Simulation summary

Br$_{6}$NbV (#225), at 3 GPa; LDA; calculated energy band gap: 0.00 eV
Pt$_{2}$S$_{6}$V (#164); LDA; electronic density of states near the Fermi level (within about 0.2 eV): 0.293 states/eV per atom; spin polarisation near the Fermi level: 67.92 %; largest atomic spin magnetic moment: 1.119 μ_B; MAE (positive for easy axis): 0.013 meV atom⁻¹; magnetocrystalline anisotropy energy per unit volume (positive values favor an easy axis): 0.114 MJ/m³; orbital contribution to the magnetic moment of the most magnetic element: -0.025 μ_B
AsB$_{6}$P$_{2}$Sb$_{3}$ (#156); r²SCAN; compression modulus: 125 GPa
SrGeSb2O8 (C2/m); GGA-PBEsol; Debye temperature from elastic constants: 329.3 K
Cl$_{6}$CoRh (#148), at 12 GPa; r²SCAN (remark: doubtful); net magnetic moment μ: 0.00 Bohr magnetons per atom
Al1 Bi2 Ga1 N5 Sc1 (Cm); GGA-PBEsol; cell volume per atom: 14.6 Å³/atom
IrNiPd4 (Amm2), -1.5% biaxial strain in the (001) plane; GGA-PBEsol; length of lattice vector a: 4.377 Å; cell length b: 2.659 Å; c-axis lattice parameter: 14.14 Å; crystal density: 13.65 g/cm3; mean nearest-neighbour distance: 2.659 Å; minimum distance from Ir to its nearest neighbors: 2.659 Å
PdSSi (#29); MACE-MPA-0 (machine-learned potential); compression modulus: 82 GPa
Ba2ZnO3 (Immm), -1% uniaxial strain along [100]; HSE06; cell volume per atom: 17.4 Å³/atom; vs expt.: unstrained Ba2ZnO3 (C2/c): volume = 17.36 Å³/atom (diffraction)
Cu$_{7}$Hg$_{3}$ (#12), +1.5% uniaxial strain along [001]; PET-OMAD-S (machine-learned potential); strain energy: 0.823 meV atom⁻¹; stress along the uniaxial loading direction (positive for tension): 1.223 GPa
2H delafossite AgAlO$_{2}$; rMGGAC; calculated energy band gap: 2.01 eV; vs expt.: AgAlO2 (Pna21): band gap = 2.95 eV (powder)
Pt$_{7}$Zr (#225), -1.5% uniaxial strain along [111]; r²SCAN; length of lattice vector a: 7.963 Å; crystal density: 19.17 g/cm3; mean nearest-neighbour distance: 2.796 Å; minimum distance from Pt to its nearest neighbors: 2.796 Å; maximum first-shell bond length around platinum: 2.834 Å; strain averaged over the two transverse directions: 0.528 %
Ba$_{4}$LiNb$_{2}$O$_{12}$Ta (#139), on the lattice of LiSr4TaNb2O12; evGW@r²SCAN; calculated energy band gap: 4.60 eV
CoPt$_{6}$Rh$_{2}$Sc$_{3}$ (#12); LDA; net magnetic moment μ: 0.14 Bohr magnetons per atom
FeLaO$_{3}$ (#74); SevenNet-l3i5 (machine-learned potential); cell volume per atom: 12.5 Å³/atom; vs expt.: FeLaO3 (Pnma): volume = 12.10 Å³/atom (50 K, diffraction)
Rb2SiSb2 (Ibam), -0.5% biaxial strain in the (010) plane; r²SCAN+D3(BJ)-ATM; cell volume per atom: 38.2 Å³/atom
La$_{2}$O$_{6}$ScY (#187); PET-OMat-S (machine-learned potential); cell volume per atom: 19.9 Å³/atom
Mn3Co2Ni7 (Pmmm); PET-OMat-S (machine-learned potential); compression modulus: 166 GPa
γ′-AlNi$_{3}$; GGA-PBEsol; net magnetic moment μ: 0.17 Bohr magnetons per atom; vs expt.: saturation moment per atom = 0.0575 μB (L12)
Al$_{2}$Ga$_{3}$InN$_{6}$ (#21); PET-OMAD-S (machine-learned potential); Hill-averaged shear modulus G$_{H}$: 89.05 GPa; VRH-averaged elastic modulus E: 228.5 GPa; Poisson's ratio (Voigt–Reuss–Hill average): 0.283; hardness (Vickers, empirical estimate): 13.45 GPa; polycrystalline longitudinal sound velocity: 7.339 km s⁻¹; aggregate shear-wave velocity V$_{S}$: 4.036 km s⁻¹
Al$_{4}$As$_{3}$Ga$_{2}$N$_{3}$ (#8); N12 (remark: doubtful: it includes the strain energy of another functional's geometry); heat of formation: -0.29 eV/atom
Ge$_{4}$Ru$_{4}$Ti$_{3}$ (#71); PET-OMAD-S (machine-learned potential); compression modulus: 184 GPa
Ag$_{12}$SbSn$_{3}$ (#42); r²SCAN; electronic density of states near the Fermi level (within about 0.4 eV): 0.240 states/eV per atom
AsSb$_{2}$Te (#12); LDA; electronic density of states near the Fermi level (within about 0.4 eV): 0.550 states/eV per atom